crystal	symmetry	system	functional	remark	result	experiment
rock-salt CaSe	Fm-3m	-	GGA-PBEsol	without LO-TO splitting	highest zone-center phonon 182 cm-1	highest zone-centre phonon = 168 cm⁻¹ (single crystal, infrared reflection)
double perovskite Cs2NaFeCl6	-	-	rev-vdW-DF2	-	spin moment of Fe 3.83 μB	ordered moment = 3.4 μB (for Fe, 1.5 K, neutron powder diffraction)
Ba(N3)2	P2_1/m, No. 11	-	B3LYP	of the electrons alone, at long wavelengths	refractive index 1.66; birefringence 0.294	-
cubic CaTiO3	-	-	r2SCAN+rVV10	-	volume 11.4 Å³/atom	CaTiO3 (Pnma): volume = 11.18 Å³/atom (diffraction)
Mg2Si	Fm-3m	-	AM05	-	lattice constant a 6.329 Å	a = 6.338 Å
CsCl-type HfRh	-	-	revTPSS	-	spin moment of Rh 0.00 μB	-
Bi3O4Cl	C2/c, No. 15	structure from r2SCAN relaxation	HISS	-	calculated band gap 4.15 eV	optical gap = 2.79 eV (powder, indirect)
chalcopyrite ZnGeAs2	I-42d	-	BLYP	-	formation energy -0.18 eV/atom	formation enthalpy = -73.2 kJ/mol, or -0.19 eV/atom
BaNd2CuO5	P4/mbm, No. 127	-	HSEsol	-	formation energy -2.78 eV/atom	-
rock-salt KBr	Fm-3m	-	RPBE	-	formation energy -1.76 eV/atom	formation enthalpy = -392 kJ/mol, or -2.031 eV/atom (B1, 298 K)
K2SO4	Pnma	-	PBE+D3	-	isotropic shear modulus 17.0 GPa; isotropic Young's modulus 43.4 GPa; isotropic Poisson's ratio 0.277; elastic constant C11 59.8 GPa; elastic constant C12 21.8 GPa; elastic constant C13 20.1 GPa	shear modulus = 17.4 GPa, Young's modulus = 44.1 GPa, Poisson's ratio = 0.27
defect chalcopyrite HgIn2Te4	I-4	-	r²SCAN	-	formation energy -0.41 eV/atom	-
hcp Zr	-	-	r2SCAN0	-	Debye temperature 345 K	Debye temperature = 290 K (hexagonal)
ZnSO4·7H2O	P212121	-	DFT-LDA	-	lattice constant a 6.503 Å; lattice constant b 11.591 Å; lattice constant c 11.628 Å	-
BaMnF4	Cmc2_1, No. 36	-	r2SCAN+rVV10	-	bulk modulus 58 GPa	-
Cr5Ge3	I4/mcm	-	PBE0	-	spin moment of Cr 3.57 μB	-